First-principles data

Q: What does DFT (r2SCAN) give for EuLi₂SiO₄ in No. 152 (at T = 600 K)?
A: The lattice thermal conductivity is 1.9 W/(m·K), the isotopically pure lattice thermal conductivity is 1.9 W/(m·K), the lattice thermal conductivity including grain-boundary scattering (100 nm grains) is 1.7 W/(m·K), the lattice thermal diffusivity is 0.57 mm²/s, the volumetric heat capacity at constant volume is 3.32 MJ/(m³ K) and the heat-capacity-weighted anharmonic linewidth-to-frequency ratio in percent is 4.7.

Task: estimate the DFT (r2SCAN) result for Hg₃RbFr₄F₁₂ in No. 229 (remark: without LO-TO splitting).
Answer: maximum zone-center phonon frequency (no LO-TO splitting) 457 cm⁻¹

Task: estimate the r2SCAN+SOC result for hole carriers in InYSe₂ in No. 166 (remark: The undoped crystal's own electrons and holes change the coefficient by 10 μV/K or more up to 10¹⁸ per cm³ at 900 K, and the second set's often at heavier doping and lower temperature too. Those values hang on the gap, and on giving electrons and holes the same relaxation time. r2SCAN usually makes a gap too narrow. HSE06 gives these bands a gap of 1.15 eV).
Answer: S at carrier concentration 1e+18 cm⁻³ and T = 300 K 318 μV/K, S at carrier concentration 1e+19 cm⁻³ and T = 300 K 140 μV/K and S at carrier concentration 1e+20 cm⁻³ and T = 300 K 39 μV/K

Q: What does r2SCAN+U+rVV10 and HSE06 give for CoRbCl₃ in No. 194?
A: The electronic dielectric constant is 2.94, the phonon contribution to the static permittivity is 4.68, the optical refractive index is 1.72, the birefringence magnitude is 0.073, the R (below Eg) is 0.069 and the electronic part of the polarisability (αel) is 11.6 Å³ per formula unit.
Experimentally, it has a refractive index of 1.668 (at 589 nm, in the basal plane, grain immersion in white light).